First-principles data

## rocksalt TiC [#225]
OFR2 results
formation energy: -1.02 eV/atom
experimental value: formation enthalpy = -43.85 kcal/mol (298 K)

## wolframite-type WNiO4
PBE+U results
remark: without LO-TO splitting
highest zone-center phonon frequency: 861 cm-1
experimental value: highest zone-centre phonon = 887 cm⁻¹ (powder, Raman scattering)

## Pd3P2S8 [#164]
r2SCAN0 results
volume: 24.2 Å³/atom
experimental value: volume = 22.54 Å³/atom (diffraction)

## α-Al2O3 [R-3c]
DFT (PBE) results
computed band gap: 5.85 eV
experimental value: band gap = 8.8 eV (α, 300 K)

## monoclinic MoO2
optB86b-vdW results
net magnetic moment: 0.00 μB/atom

## Ti5Sr2Ba3O15 [#12]
LAK results
volume: 12.7 Å³/atom

## gupeiite (Fe3Si)
RPBE results
isotropic shear modulus: 84.2 GPa
isotropic Young's modulus: 222 GPa
isotropic Poisson's ratio: 0.317
elastic constant C11: 255 GPa
elastic constant C12: 175 GPa
elastic constant C13: 175 GPa
experimental value: shear modulus = 88 GPa (experimental value quoted from Rausch and Kayser), Young's modulus = 200 GPa (polycrystal, 293 K, flexural resonance), C11 = 232 GPa (single crystal, 293 K, ultrasonic), C12 = 156 GPa (single crystal, 293 K, ultrasonic)

## orthorhombic AlGdO3
B3LYP results
formation energy: -3.58 eV/atom
experimental value: formation enthalpy = -1785 kJ/mol (perovskite, 298 K)

## In2La2BaSe7 [#55]
vdW-DF2 results
formation energy: -1.49 eV/atom

## ErPO4 [I41/amd]
r2SCAN0 results
formation energy: -3.42 eV/atom
experimental value: formation enthalpy = -1985 kJ/mol (powder, 298 K, oxide-melt drop solution calorimetry)

## monoclinic Cu2GeS3 [#9]
r2SCAN0 results
bulk modulus: 79 GPa

## YCu [Pm-3m]
DFT (r2SCAN) results
lattice constant a: 3.463 Å
experimental value: a = 3.476 Å (CsCl type, 298 K)

## brannerite-type MgV2O6 [C2/m]
PBE0 results
remark: it relaxed far from the starting structure
computed band gap: 5.04 eV

## alpha-CaF2
PBE0 results
Debye temperature: 506 K
experimental value: Debye temperature = 474 K (representative value)

## KEuGeS4 [P21]
PBE0 results
lattice constant a: 6.623 Å
lattice constant b: 6.744 Å
lattice constant c: 8.712 Å
cell angle β: 106.93 degrees

## tenorite (CuO)
BEEF-vdW results
remark: without LO-TO splitting
highest zone-center phonon frequency: 500 cm-1
experimental value: highest zone-centre phonon = 625 cm⁻¹ (monoclinic (tenorite), powder, 300 K, Raman spectroscopy)